DFT results

formula	space group	system	theory	remark	result	observed
AsP	P3m1	nanosheet, 1 layer	r2SCAN+D3(BJ)	-	theoretical energy band gap 2.18 eV	bulk P0.5As0.5 (alloy, Cmce): band gap 0.26 eV (absorption edge from polarised infrared reflection)
fluorite-type CoSi2	Fm-3m	Be substituting for Si, 1 in 32	vdW-DF3-opt1	-	density of electronic states g(E) within roughly 0.4 eV on either side of the Fermi level 0.420 states/eV per atom	-
MoO6Rh2	P4_2/mnm	-	DFT (PBEsol)	-	density of electronic states g(E) within roughly 0.4 eV on either side of the Fermi level 0.402 states/eV per atom	-
PtAgCu2	I4/mmm	Au substituting for Cu, 1 in 16	DFT (PBEsol)	-	substitution energy 0.31 eV	-
As	P-3m1	nanosheet, 2 layers	OFR2	-	ionisation energy 5.07 eV	-
Suzuki-type Cl8FeLi6	-	Br atom occupying a Cl lattice site (6-fold site), 6.25% Br	SCAN+rVV10	doubtful: the average over energy may be far from the value at the Fermi level itself, and can even change the other way	density of electronic states g(E) within roughly 0.4 eV on either side of the Fermi level 0.022 states/eV per atom	-
CoNiSi2Ti2	Pmc2_1	neutral Co on the Ni site, 24-atom cell, from the pure elements	hybrid DFT (HSE06)	doubtful: it includes the strain energy of another functional's geometry	formation enthalpy 0.65 eV	-
At2FLa	R3m	nanosheet, 3 layers	r2SCAN+D3(BJ)	-	energy of cleavage 0.25 J/m²	-
HfS6VZr	-	Ta atom occupying a vanadium lattice site in a sheet, 1 in 4	DFT (r2SCAN)	-	workfunction 6.20 eV	-
(10-10) AgAl2Co surface	P-3m1	9.8 Å film	PET-OMat-S (machine-learned potential)	-	surface formation energy 0.84 J/m²	-
Nb3Ru5B2	P4/mbm	Cl substituting for B, 1 in 8	MACE-MPA-0 (machine-learned potential)	-	substitution energy 4.15 eV	-
LiAlP2S6	-	Pb substituting for P in a sheet, 1 in 8	PBEsol+D3(BJ)	-	total spin magnetic moment of the cell 0.978 μB; maximum spin magnetic moment on a single atom 0.117 μB	-
B1 CNb	-	Cl atom occupying a C lattice site, 1 in 16	DFT (r2SCAN)	-	a-axis length 4.533 Å; average distance from the dopant site to its 6 nearest neighbors 2.537 Å; volume change per atom 3.538 %	-
AsCu3Se4	I-42m	Pd atom occupying an As lattice site, 1 in 4	DFT (r2SCAN)	-	density of electronic states g(E) within roughly 0.4 eV on either side of the Fermi level 0.426 states/eV per atom	-
Mg4Cd2Y3Ag3	Imm2	-	DFT (PBEsol)	-	B_0 63 GPa	-
Bi2I2SSe	-	Br atom occupying an I lattice site (site 2 of 2) in a sheet, 1 in 12	HISS	doubtful	ionisation energy 6.91 eV	-